First-principles data

Formula & Space group & System & Method & Remark & Result & experiment \\
\hline
hexagonal ZnS & - & substitutional beryllium on the zinc site, 1 out of 18 & evGW0@PBEsol & - & computed widest band gap in the vicinity of the Fermi level 3.472 eV; computed energy of the lowest unoccupied state relative to the highest occupied state 3.472 eV & undoped ZnS (2H, P63mc): band gap 3.91 eV (2 K, gap at Gamma) \\
InCrS3 & - & sheet & vdW-DF-C09 & - & computed widest band gap in the vicinity of the Fermi level 1.025 eV; computed energy of the lowest unoccupied state relative to the highest occupied state 1.025 eV & - \\
silver aluminum tin telluride (AgAlSnTe$_{4}$) & I$\bar{4}$ & - & WC & - & computed widest band gap in the vicinity of the Fermi level 0.666 eV; computed energy of the lowest unoccupied state relative to the highest occupied state 0.666 eV & - \\
In$_{3}$AlP$_{2}$Sb$_{2}$ & Fmm2 & - & GW (G0W0 from r2SCAN) & - & computed widest band gap in the vicinity of the Fermi level 0.685 eV; computed energy of the lowest unoccupied state relative to the highest occupied state 0.685 eV & - \\
Si2Te3 & - & sheet & WC & - & computed widest band gap in the vicinity of the Fermi level 0.475 eV; computed energy of the lowest unoccupied state relative to the highest occupied state 0.000 eV & - \\
cadmium mercury zinc telluride (CdHg$_{2}$Zn$_{3}$Te$_{6}$) & Cm & neutral zinc monovacancy (site 2 of 3), calculated in a cell of 36 atoms & N12 & - & computed widest band gap in the vicinity of the Fermi level 0.458 eV; computed energy of the lowest unoccupied state relative to the highest occupied state 0.000 eV & - \\
rubidium potassium cobalt hydride (Rb$_{2}$KCoH$_{6}$) & Fm$\bar{3}$m & substitutional cesium on the rubidium site, 1 out of 8 & r²SCAN & - & computed widest band gap in the vicinity of the Fermi level 2.405 eV; computed energy of the lowest unoccupied state relative to the highest occupied state 2.405 eV & - \\
wurtzite ZnTe & - & substitutional magnesium on the zinc site, 1 out of 18 & HSE & - & computed widest band gap in the vicinity of the Fermi level 2.204 eV; computed energy of the lowest unoccupied state relative to the highest occupied state 2.204 eV & ZnTe (P63mc): band gap 2.3 eV (nanostructure, micro-photoluminescence of single nanowires at room temperature) \\
YSc7N8 & Pmmm & - & PBE0 & - & computed widest band gap in the vicinity of the Fermi level 1.584 eV; computed energy of the lowest unoccupied state relative to the highest occupied state 1.584 eV & - \\
cubic Hf3N4 & I-43d & Mo substituting for Hf, 1 in 12 & HSE & doubtful & computed widest band gap in the vicinity of the Fermi level 0.763 eV & undoped Hf3N4 (cubic (c-Hf3N4), I-43d): band gap 1.8 eV \\
barium strontium tungsten oxide (BaSrW$_{2}$O$_{8}$) & I$\bar{4}$m2 & - & DD-RSH-CAM+SOC & - & computed widest band gap in the vicinity of the Fermi level 8.492 eV; computed energy of the lowest unoccupied state relative to the highest occupied state 8.492 eV & - \\
Lu$_{2}$GeSiO$_{7}$ & Cm & neutral lutetium monovacancy, calculated in a cell of 33 atoms & RS-DDH & - & computed widest band gap in the vicinity of the Fermi level 4.067 eV; computed energy of the lowest unoccupied state relative to the highest occupied state 2.846 eV; net magnetic moment of the simulation cell (spin only) 3 μB; maximum spin magnetic moment on a single atom 0.712 μB & - \\
trirutile Li$_{2}$GeF$_{6}$ & - & - & DD-RSH-CAM & - & computed widest band gap in the vicinity of the Fermi level 13.87 eV; computed energy of the lowest unoccupied state relative to the highest occupied state 13.87 eV & - \\
Rb3KZn2Ge2 & Pm & neutral Ge vacancy (site 2 of 2), 32-atom cell & HSE & - & computed widest band gap in the vicinity of the Fermi level 0.394 eV; computed energy of the lowest unoccupied state relative to the highest occupied state 0.259 eV; net magnetic moment of the simulation cell (spin only) 0.000 μB; maximum spin magnetic moment on a single atom 0.041 μB & - \\
beryllium zinc oxide (Be$_{3}$ZnO$_{4}$) & I$\bar{4}$2m & substitutional mercury on the zinc site, 1 out of 4 & GGA-PBEsol & - & computed widest band gap in the vicinity of the Fermi level 2.832 eV; computed energy of the lowest unoccupied state relative to the highest occupied state 2.832 eV & - \\
W$_{2}$Mo$_{2}$SSe$_{7}$ & P3m1 & neutral selenium monovacancy (site 1 of 7), calculated in a cell of 36 atoms & PBE0@PBE & - & computed widest band gap in the vicinity of the Fermi level 1.725 eV; computed energy of the lowest unoccupied state relative to the highest occupied state 1.725 eV & - \\